First-principles data

According to PET-OMat-S (machine-learned potential), LaYNi2Au (Amm2) (3 + 3 superlattice) has a formation energy of -0.58 eV per atom. As measured, Cu2O2Sr (I41/amd) has a band gap of 3.3 eV. According to r²SCAN, tetragonal Cu2O2Sr (No. 141) has a theoretical band gap of 2.13 eV. According to MGGAC, monoclinic ordered K0.5Rb0.5GdSeS (No. 10) (SL with (m, n) = (1, 1)) has a magnetic moment of 1.75 μB per atom. According to TM, MnIr3 (P63/mmc) (remark: not the ground state) has a density of states within about 0.4 eV of the Fermi level of 1.050 states/eV per atom, a spin polarisation near the Fermi level of 52.30 % and a largest spin moment on one atom of 2.624 μB. At the r²SCAN level, tetragonal AuCd2In2Rh (No. 123) (SL with (m, n) = (2, 2)) shows a volume of 22.1 Å³ per atom. According to r2SCAN+rVV10, rhombohedral CuIn2Ni5 (No. 166) has a density of states within about 0.4 eV of the Fermi level of 0.748 states/eV per atom. At the r2SCAN+D3(BJ) level, AcHClI (R3m) shows a volume of 28.7 Å³ per atom. At the GFN1-xTB (tight binding) level, orthorhombic AsB2P (No. 26) (remark: doubtful) shows an electron effective mass of 0.54 electron masses. According to mTASK, a 2D sheet of MnSeTe (2L, parallel, top-layer Se over bottom-layer Te) has a magnetic moment of 1.04 μB per atom. According to PBEsol, TiNbIr2SiGe (P3m1) (1 + 1 superlattice) has a bulk modulus of 235 GPa. At the HSE06 level, orthorhombic ordered Hf0.5Ti0.5In0.5Al0.25Ga0.25 (No. 25) (SL with (m, n) = (1, 1)) shows a volume of 18.7 Å³ per atom. At the r²SCAN level, orthorhombic Br2Cl2MnRb2 (No. 35) (SL with (m, n) = (2, 2)) (remark: not the ground state) shows a bulk modulus of 20 GPa. According to LAK, tetragonal Ge2Ni2PdPt (No. 99) (SL with (m, n) = (1, 1)) has a density of states within about 0.4 eV of the Fermi level of 0.224 states/eV per atom. According to HSE06, orthorhombic ordered Si0.5Ge0.5O2 (No. 17) (SL with (m, n) = (4, 4)) has a volume of 15.9 Å³ per atom. According to MACE-MPA-0 (machine-learned potential), Nb2Pd3Pt3 (Pmmn) (2 + 2 superlattice) has a bulk modulus of 235 GPa. At the r²SCAN level, orthorhombic AlCuPd2 (No. 47) (SL with (m, n) = (3, 3)) shows a theoretical band gap of 0.00 eV. At the r2SCAN+D3(BJ) level, trigonal ordered Hf0.5Ti0.5S2 (No. 164) (SL with (m, n) = (2, 2)) shows an electron effective mass of 0.95 electron masses. At the PBEsol level, tetragonal Ba2Ge4InPt2Sn (No. 99) (SL with (m, n) = (2, 2)) shows a density of states within about 0.4 eV of the Fermi level of 0.353 states/eV per atom. According to PBEsol, orthorhombic AsPZn (No. 24) has a volume of 19.4 Å³ per atom. At the PBEsol level, monoclinic ordered Cd0.5Zn0.25Hg0.25S (No. 7) (SL with (m, n) = (2, 2)) shows a theoretical band gap of 0.66 eV. At the SevenNet-0 (machine-learned potential) level, monoclinic AsCrMnP (No. 4) (SL with (m, n) = (2, 2)) shows a shear modulus (Hill average) of 58.43 GPa, a Young's modulus (Hill average) of 152.9 GPa, a Poisson's ratio (Hill average) of 0.309, a longitudinal speed of sound in a polycrystal of 5.622 km/s, a transverse speed of sound in a polycrystal of 2.957 km/s and an elastic Debye temperature of 416.3 K. Experimentally, CrB2 (P6/mmm) has a formation enthalpy of -30 kcal/mol (298 K). At the PBEsol level, AlB2-type CrB2 (P6/mmm) shows a formation energy of -0.37 eV per atom. According to r2SCAN-L, NiCo3Al2 (P4/mmm) has a density of states within about 0.4 eV of the Fermi level of 0.750 states/eV per atom, a spin polarisation near the Fermi level of -50.11 % and a largest spin moment on one atom of 1.074 μB. At the PBEsol level, rhombohedral CN2Zn (No. 166) shows an extinction coefficient at 193 nm of 1.315 and a long-wavelength refractive index (mean over directions) of 2.230.